Simulation summary

When a substitutional Ag impurity at the Ni site (next to 8 Au and 4 Ni) in Ni3Au5 (space group Cmmm) (substituted fraction x = 1/12) is calculated with DFT-PBEsol, the average DOS within approximately ±0.4 eV of the Fermi level is 1.294 states/eV per atom and the maximum local spin moment is 0.000 μ_B.
We ran DFT-PBEsol on Pd4Ag3Te (space group I4/mmm) and found that its average DOS within approximately ±0.4 eV of the Fermi level is 0.447 states/eV per atom.
We ran DFT-PBEsol on Au8Ag3 (space group C2/m) and found that its average DOS within approximately ±0.4 eV of the Fermi level is 0.275 states/eV per atom, its G_Hill is 29.98 GPa, its aggregate Young's modulus Y (VRH) is 84.63 GPa, its VRH Poisson's ratio is 0.411, its longitudinal wave velocity of the polycrystalline aggregate is 3.425 km/s and its shear sound speed (polycrystalline) is 1.329 km/s.
We ran DFT (LDA) on a substitutional O impurity at the P site (next to 3 Hf and 3 Ti) in Hf3TiBi2P2 (space group P3m1) (x_O = 25%) and found that its average DOS within approximately ±0.4 eV of the Fermi level is 0.458 states/eV per atom.
When W substituting for U in U2N3 (space group P-3m1) (1 in 12) is calculated with DFT-PBEsol, the average DOS within approximately ±0.4 eV of the Fermi level is 1.342 states/eV per atom, the spin polarization ratio near the Fermi energy is 47.88 %, the total spin moment per cell is 17.18 μ_B and the maximum local spin moment is 1.310 μ_B.
When a substitutional Zn impurity at the Al site in MgLa3Al2 (space group P4/mmm) (substituted fraction x = 1/8) is calculated with DFT (LDA), the average DOS within approximately ±0.4 eV of the Fermi level is 0.841 states/eV per atom.
We ran DFT-PBEsol on Co3B (space group Pnma) and found that its average DOS within approximately ±0.4 eV of the Fermi level is 1.056 states/eV per atom, its spin polarization ratio near the Fermi energy is -54.24 % and its maximum local spin moment is 1.212 μ_B. When it is measured, the ordered moment is 1.116 μB (for Co, saturation magnetization).
When a neutral Zn monovacancy (9-fold site) in Zr2Zn3 (space group P4/mbm) (30-atom supercell) is calculated with vdW-DF2, the average DOS within approximately ±0.4 eV of the Fermi level is 0.643 states/eV per atom.
When a substitutional Pb impurity at the Zr site in LaZrN2 (space group R-3m) (substituted fraction x = 1/7) is calculated with r2SCAN+SOC, the average DOS within approximately ±0.4 eV of the Fermi level is 0.261 states/eV per atom.
We ran DFT (LDA) on a substitutional Sb impurity at the Ge site in SrCd2Ge2 (space group I4/mmm) (substituted fraction x = 1/10) and found that its average DOS within approximately ±0.4 eV of the Fermi level is 0.366 states/eV per atom.
When a neutral Sc monovacancy in ScMnGe (space group P31m) (27-atom supercell) is calculated with DFT-PBEsol, the average DOS within approximately ±0.4 eV of the Fermi level is 0.755 states/eV per atom, the spin polarization ratio near the Fermi energy is -27.24 %, the total spin moment per cell is 19.82 μ_B and the maximum local spin moment is 2.481 μ_B.
We ran DFT (r2SCAN) on Mn2Fe3Co6Ge (space group Immm) and found that its average DOS within approximately ±0.4 eV of the Fermi level is 0.332 states/eV per atom, its spin polarization ratio near the Fermi energy is 30.62 %, its maximum local spin moment is 3.375 μ_B and its energy relative to the composition-weighted average of Mn5Co6Ge and Fe5Co6Ge in their Immm forms is -21.00 meV/atom.